Calculated properties

1. MnPt$_{3}$ in I4/mmm: r2SCAN field gradient Vzz (Mn) 0.11 ×10²¹ V/m², field gradient's asymmetry (Mn) 0.00, quadrupole coupling size (Mn) 0.917 MHz, highest NQR line (Mn) 0.275 MHz
2. TiNb2Ge in Cmcm: r2SCAN interband ε2 (0.5 eV) 100, interband ε2 (0.75 eV) 54, interband ε2 (1 eV) 50, interband ε2 (1.25 eV) 42, interband ε2 (1.5 eV) 35, interband ε2 (2 eV) 22
3. Ca$_{9}$In$_{4}$H in I4/m: r2SCAN nearest neighbours (Ca–H) 2.60 Å, nearest neighbours (Ca–In) 3.18 Å
4. Ba$_{2}$Au$_{5}$Sb$_{3}$ in Ibam: r2SCAN+rVV10 electrons per atom (filled shells, Ba 5p) 6.0, band centre from the Fermi level (filled shells, Ba 5p) -13.73 eV, electrons per atom (filled shells, Au 5d) 9.7, band centre from the Fermi level (filled shells, Au 5d) -4.65 eV, electrons per atom (filled shells, Sb 5s) 1.8, band centre from the Fermi level (filled shells, Sb 5s) -9.64 eV
5. Rb2BaCd2Se4 in C2/m: r2SCAN with spin–orbit coupling valence spin splitting 0.00 meV, valence spin splitting coefficient α 0.00 eV Å, conduction spin splitting 0.00 meV, conduction spin splitting coefficient α 0.00 eV Å
6. Cs$_{2}$Mn(SO$_{4}$)F$_{3}$ in P2$_{1}$/c: r2SCAN+U volume 18.1 Å³/atom; vs experiment: volume = 17.89 Å³/atom (diffraction)
7. RbAgScBr$_{5}$ in C2/c: r2SCAN+rVV10 electron density of states mass 1.4 m_e, effective density of conduction states at 300 K 4.3e+19 per cm³, distance to the next conduction band 0.18 eV, hole mass 1.8 m_e, hole density of states mass 1.6 m_e, effective density of valence states at 300 K 5.3e+19 per cm³
8. Ti$_{5}$MnRu$_{6}$ in Immm: r2SCAN (remark: metallic, and in good metals electrons carry most of the heat) bulk over shear modulus 2.03, longitudinal sound speed 6.50 km/s, transverse sound speed 3.54 km/s, mean sound speed 3.95 km/s, Debye temperature 485 K, minimum lattice thermal conductivity 1.3 W/(m K)
9. Rb$_{3}$Y$_{3}$PaSe$_{8}$ in R-3m: r2SCAN+rVV10 mean electron effective mass 0.94 m_e
10. La$_{5}$Si$_{3}$N$_{9}$ in Cmce: r2SCAN elastic constant (C44) 75.7 GPa, elastic constant (C55) 64.8 GPa, elastic constant (C66) 86.2 GPa
11. Na$_{4}$U$_{3}$OsN$_{8}$ in R-3m: r2SCAN volume 13.7 Å³/atom
12. Mg$_{2}$AgSn in P2$_{1}$/m, recoil-free γ-ray resonance absorption by tin-119: r2SCAN isomer shift against CaSnO3 or SnO2 (Sn) 2.06 mm/s, quadrupole splitting (Sn) -1.02 mm/s, field gradient Vzz (Sn) 12.0 ×10²¹ V/m², field gradient's asymmetry (Sn) 0.43
13. La12Si6Bi in Im-3: r2SCAN electrons per atom (filled shells, La 5d) 2.2, band centre from the Fermi level (filled shells, La 5d) -1.48 eV, electrons per atom (filled shells, La 4f) 0.1, band centre from the Fermi level (filled shells, La 4f) -1.36 eV, electrons per atom (filled shells, Si 3p) 2.8, band centre from the Fermi level (filled shells, Si 3p) -2.23 eV
14. LiBaMoN$_{3}$ in Cmcm: r2SCAN nearest neighbours (Mo–N) 1.80 Å, nearest neighbours (Li–N) 2.17 Å, nearest neighbours (Ba–N) 2.83 Å
15. SrMg$_{3}$ in R-3m: r2SCAN resistivity times mean free path along worst axis 18.3 ×10⁻¹⁶ Ω m²
16. CsLaTeBr$_{2}$ in Cmcm: r2SCAN+rVV10 band centre from the valence band top (filled shells, Te 5s) -9.36 eV, electrons per atom (filled shells, Te 5p) 4.7, band centre from the valence band top (filled shells, Te 5p) -0.89 eV, electrons per atom (filled shells, Br 4p) 5.6, band centre from the valence band top (filled shells, Br 4p) -1.75 eV
17. SrNiIn$_{4}$ in Cmcm: r2SCAN unscreened plasma energy of free electrons 4.95 eV, least unscreened plasma energy over polarisations 4.03 eV, lowest plasmon 11.58 eV, plasmonic quality −ε1/ε2 at 633 nm 0.60, sunlight absorbed by an opaque piece 31 %, daylight through a 10 nm film 23 %
18. Ti8AlC4 in I4/m: r2SCAN states at the Fermi level per eV per atom of its element (Ti 3d) 0.84, states at the Fermi level per eV per atom of its element (Al 3p) 0.14, states at the Fermi level per eV per atom of its element (C 2p) 0.050
19. Ti5CoZn4 in P4/mmm: r2SCAN plasma frequency 2.90 eV, rms Fermi velocity 3.38 ×10⁵ m/s, resistivity times mean free path 22.2 ×10⁻¹⁶ Ω m², lowest plasma frequency 1.42 eV, highest plasma frequency 3.41 eV, resistivity times mean free path along best axis 16.2 ×10⁻¹⁶ Ω m²
20. Sr4LaIn5 in P4/mmm: r2SCAN formation energy -0.56 eV/atom
21. NiRu$_{2}$B$_{2}$ in P4/mbm: r2SCAN resistivity times mean free path along worst axis 11.7 ×10⁻¹⁶ Ω m²
22. C6H12BO4N2Br in P1: r2SCAN+rVV10 shifted to the HSE06 gap refractive index at 589 nm (at 34° from b) 1.55, refractive index at 589 nm (at 35° from a) 1.57, refractive index at 589 nm (at 50° from c) 1.69
23. YPuTe2 in R-3m: r2SCAN+rVV10 states at Fermi level with spin-orbit coupling 0.88 per eV per atom
24. RhZnGa$_{2}$ in Cmcm: r2SCAN elastic constant (C44) 31.3 GPa, elastic constant (C55) 50.5 GPa, elastic constant (C66) 59.5 GPa
25. LaMn$_{4}$B$_{4}$ in P2/c: r2SCAN electrons per atom (filled shells, B 2p) 2.7, band centre from the Fermi level (filled shells, B 2p) -3.67 eV
26. Ti in Ibam: r2SCAN elastic constant (C11) 149 GPa, elastic constant (C12) 94.2 GPa, elastic constant (C13) 72.2 GPa, elastic constant (C22) 159 GPa, elastic constant (C23) 82.6 GPa, elastic constant (C33) 208 GPa
27. Sc$_{2}$Cu$_{3}$Ga in R-3m: r2SCAN unscreened plasma energy of free electrons 4.59 eV, least unscreened plasma energy over polarisations 4.38 eV, lowest plasmon 14.02 eV, plasmonic quality −ε1/ε2 at 633 nm 0.42, sunlight absorbed by an opaque piece 38 %, daylight through a 10 nm film 38 %
28. Th$_{4}$UO$_{10}$ in R-3m: HSE06 sizes of the largest moments within atomic spheres (U) 1.75 μB
29. AlMnCe3S7 in P63: r2SCAN shifted to the HSE06 gap refractive index at long wavelengths 2.35, electronic permittivity 5.50, refractive index at 589 nm 2.44, birefringence at long wavelengths 0.015, birefringence at 589 nm 0.017, Abbe number 19
30. Ca$_{2}$Au$_{2}$Pb in P4/mbm: r2SCAN bulk modulus 55 GPa
31. Sc3Pd12Zn in P4/mmm: r2SCAN absorption of a small sphere in water (400 to 700 nm) 9.7 μm²/μm³, absorption of a small sphere in water (700 to 1350 nm) 6.8 μm²/μm³
32. RhAuBi4 in C2/c: r2SCAN+rVV10 interband ε2 (0.5 eV) 52, interband ε2 (0.75 eV) 46, interband ε2 (1 eV) 41, interband ε2 (1.25 eV) 37, interband ε2 (1.5 eV) 31, interband ε2 (2 eV) 26